Calculations on BiNaO₂ in C2/c with DFT-HSE06 yield a theoretical least direct gap of 2.19 eV, a theoretical band gap with spin-orbit coupling of 2.21 eV, a density of 6.92 g/cm³ and an energy above competing phases of -5 meV/atom.
With r²SCAN+rVV10, we obtain for Bi₃TeS₆ in P1̄ a theoretical least direct gap of 0.77 eV.
Calculations on GaAgTeSe in I2₁2₁2₁ with DFT-HSE06 yield a theoretical least direct gap of 1.33 eV and a theoretical band gap with spin-orbit coupling of 1.15 eV.
Calculations on Zn2GeSe4 in I-42m with DFT-HSE06 yield a theoretical least direct gap of 2.55 eV, a theoretical band gap with spin-orbit coupling of 2.42 eV, a density of 4.93 g/cm³ and an energy above competing phases of 20 meV/atom.
With HSE06+D3, we obtain for CdCa₂As₂ in Cmc2₁ a theoretical least direct gap of 1.60 eV, a theoretical band gap with spin-orbit coupling of 1.43 eV, a density of 4.79 g/cm³ and an energy above competing phases of -40 meV/atom. In experiments on it, the band gap is 1.0 eV (UV/vis absorption).
Calculations on NaCr3O8 in C2/m with DFT-HSE06 yield a theoretical least direct gap of 3.37 eV, a density of 3.15 g/cm³ and an energy above competing phases of 24 meV/atom.
With DFT-HSE06, we obtain for CdCu₂GeTe₂Se₂ in C2 a theoretical least direct gap of 0.77 eV and a theoretical band gap with spin-orbit coupling of 0.64 eV.
With DFT-r2SCAN, we obtain for InSc₃S₆ in C2/c a theoretical least direct gap of 1.73 eV.
With DFT-HSE06, we obtain for Ag4Hg3Sn2Se9 in Cm a theoretical least direct gap of 0.30 eV.
With DFT-HSE06, we obtain for Be₂CdS₃ in Fdd2 a theoretical least direct gap of 3.97 eV.
With HSE06+D3, we obtain for InZnAsSe in R3m a theoretical least direct gap of 1.11 eV, a theoretical band gap with spin-orbit coupling of 0.97 eV, a density of 5.56 g/cm³ and an energy above competing phases of 50 meV/atom.
With DFT-HSE06, we obtain for Mg2Ge2AsP3 in C2 a theoretical least direct gap of 2.03 eV, a theoretical band gap with spin-orbit coupling of 2.02 eV, a density of 3.31 g/cm³ and an energy above competing phases of 9 meV/atom.